Computed values

Formula; Space group; Case; Method; Remark; Result; experiment
V3O4; Fd-3m; -; DFT (PBE); not the ground state; formation energy -2.0 eV per atom; -
Mg5S2Se3; I-4m2; -; PET-OMat-S (machine-learned potential); -; formation energy -1.3 eV per atom; -
CsSrFe4As4; #12; -; DFT (PBEsol); doubtful; "spin polarisation near the Fermi level -26.41 %; largest spin moment on one atom 1.275 μB"; -
magnesium gallate; #160; -; DFT (PBEsol); -; theoretical smallest direct gap 2.594 eV; -
BeZn2Se3; #71; -; DFT (PBE); doubtful: it includes the strain energy of another functional's geometry; formation energy -0.3 eV per atom; -
Sc2MgCdGa2O8; #6; -; HSE03; -; theoretical smallest direct gap 3.920 eV; -
PbTi2ZrS6; P4/mmm; -; DFT (PBE); -; formation energy -0.8 eV per atom; -
MgCu2SiSe4; Pmn21; -4.5% uniaxial strain along [100], other dimensions held; DFT (LDA); -; electron effective mass 0.12 electron masses; -
SnSiO4; Cmmm; -; DFT (r2SCAN); doubtful: it includes the strain energy of another functional's geometry; formation energy -2.2 eV per atom; -
W2Mo2BP; #4; -; DFT (r2SCAN); -; theoretical band gap 0.0 eV; -
Ga2AlAs3; P3m1; -0.75% biaxial strain in the (0001) plane; DFT (PBEsol); -; strain normal to the (0001) plane 0.366 %; -
rocksalt indium arsenide; #225; -; DFT (PBEsol); -; "elastic constant C44 17.81 GPa; Poisson's ratio (Hill average) 0.317; longitudinal speed of sound in a polycrystal 4.026 km/s; transverse speed of sound in a polycrystal 2.085 km/s; elastic Debye temperature 246.0 K"; "InAs (F-43m): Poisson's ratio = 0.282 (isotropic average of measured elastic constants), longitudinal speed of sound = 4.28 km/s, transverse speed of sound = 2.35 km/s; InAs (sphalerite, F-43m): Debye temperature = 249 K"
K2CuBiBr6; #225; at 1 GPa; RPBE; -; hole mass (harmonic mean over directions) 0.418 m_e; -
Al4Te2SeS; P31m; -; PBE+D3(BJ); -; "density 3.716 g/cm³; mean distance to the nearest neighbour 2.500 Å; lattice constant a 6.673 Å; lattice constant c 16.48 Å"; -
Mn2GaAlIn2; #99; -; DFT (r2SCAN); not the ground state; magnetic moment 1.1 μB per atom; -
Al3Sb2As; #119; -; DFT (PBE); -; formation energy -0.2 eV per atom; -